DFT results

ScAuAg (space group I4mm)
functional: HSE06
theoretical VBM–CBM gap: 0.00 eV

MgSc$_{5}$Cu$_{3}$Ni$_{3}$ (space group Imm2)
functional: HSEsol
theoretical VBM–CBM gap: 0.00 eV

Rb$_{2}$NiH$_{4}$ (space group I4/mmm)
functional: sX-LDA
theoretical VBM–CBM gap: 3.43 eV

Sc$_{5}$BiSe$_{4}$ (space group Immm), (010) face, 8.3 Å thick film
functional: BEEF-vdW
theoretical VBM–CBM gap: 0.00 eV

SnGePbSi5 (space group Cm)
functional: PBEsol
theoretical VBM–CBM gap: 0.00 eV

Nb$_{4}$Mo (space group I4/m), (110) face, 20.6 Å thick film
functional: HSE06
theoretical VBM–CBM gap: 0.00 eV

Cu$_{2}$SiSSe$_{2}$ (space group Cmc2$_{1}$), (100) face, 5.7 Å thick film
functional: evGW0@PBEsol
theoretical VBM–CBM gap: 3.15 eV

RbLiPdF$_{6}$ (space group P312)
functional: HSE06
theoretical VBM–CBM gap: 4.74 eV

Sr$_{2}$CuGa (space group R3m), (11$\bar{2}$0) face, 8.7 Å thick film
functional: HSE06
theoretical VBM–CBM gap: 0.00 eV

Ni$_{2}$AuIn$_{4}$ (space group R$\bar{3}$m), (10$\bar{1}$1) face, 3.6 Å thick film
functional: PBEsol
theoretical VBM–CBM gap: 0.00 eV

CsCuF$_{3}$ (space group P4/mbm), (100) face, 12.9 Å thick film
functional: PBEsol+D3
theoretical VBM–CBM gap: 0.00 eV

Ti$_{2}$CoGa$_{3}$ (space group P6$_{3}$/mmc), (10$\bar{1}$0) face, 4.3 Å thick film
functional: LDA
theoretical VBM–CBM gap: 0.00 eV

SrPt$_{2}$ZnGe, slab model of the (100) surface, ca. 9 Å thick, in the ordered crystal's own setting, outermost Pt sites occupied by Ni
functional: HSE06
theoretical VBM–CBM gap: 0.00 eV

ScTiIrNi (space group F$\bar{4}$3m), (110) face, 6.6 Å thick film
functional: HSE06
theoretical VBM–CBM gap: 0.00 eV

K$_{3}$ScH$_{6}$ (space group C2/m)
functional: GW (G₀W₀@r2SCAN)
theoretical VBM–CBM gap: 6.12 eV

Ti$_{2}$Pt$_{3}$Zn$_{2}$ (space group R$\bar{3}$m), (10$\bar{1}$1) face, 11.2 Å thick film
functional: HSE06
theoretical VBM–CBM gap: 0.00 eV

ScAu$_{5}$ (space group P$\bar{6}$2m), (10$\bar{1}$0) face, 4.3 Å thick film
functional: SG4
theoretical VBM–CBM gap: 0.00 eV

FeSeS (space group P2$_{1}$/c), (010) face, 5.5 Å thick film
functional: r²SCAN
theoretical VBM–CBM gap: 0.33 eV

Au$_{4}$In (space group I4/m), (100) face, 13.2 Å thick film
functional: HSE06
theoretical VBM–CBM gap: 0.00 eV

Nb2Mo2S3Se5 (space group Cm)
functional: HISS
remark: doubtful
theoretical VBM–CBM gap: 0.26 eV

Y$_{3}$AlS (space group R$\bar{3}$m)
functional: HSE06
theoretical VBM–CBM gap: 0.00 eV

InSiTeS$_{2}$, two-dimensional (2D) nanosheet
functional: HSEsol
theoretical VBM–CBM gap: 2.23 eV

TaCoCuAl (space group F$\bar{4}$3m), (110) face, 8.4 Å thick film
functional: r²SCAN
theoretical VBM–CBM gap: 0.00 eV

La$_{2}$Co$_{2}$Ge$_{2}$N (space group C2/m), (010) face, 5.9 Å thick film
functional: HSE06
theoretical VBM–CBM gap: 0.00 eV

Ag2ClBr (space group Fmm2), (100) surface, 5.6 Å film
functional: N12-SX
theoretical VBM–CBM gap: 3.01 eV

V7Co (space group I4/mmm), (100) surface, 10.3 Å film
functional: HSE06
theoretical VBM–CBM gap: 0.00 eV

MgLaCu$_{2}$Al (space group I$\bar{4}$m2), (100) face, 4.1 Å thick film
functional: LDA
theoretical VBM–CBM gap: 0.00 eV

Rb$_{2}$PdF$_{3}$Br (space group Amm2), (110) face, 9.0 Å thick film
functional: vdW-DF-C09
remark: doubtful: the cells may differ in a second way, such as a distortion that only some of them made, so their differences needn't come from the stated change
theoretical VBM–CBM gap: 1.09 eV

GeP (space group R-3m), sheet, 1 layer
functional: HSE06+D3(BJ)
theoretical VBM–CBM gap: 2.06 eV
measured: bulk GeP (C2/m): band gap 0.9 eV

YScGe2 (space group Pmc21)
functional: optB86b-vdW
theoretical VBM–CBM gap: 0.00 eV

AuAlS$_{2}$ (space group P2/c), (010) face, 7.1 Å thick film
functional: HSE03
theoretical VBM–CBM gap: 2.36 eV

ErCoSi$_{2}$ (space group Cmcm)
functional: HISS
theoretical VBM–CBM gap: 0.00 eV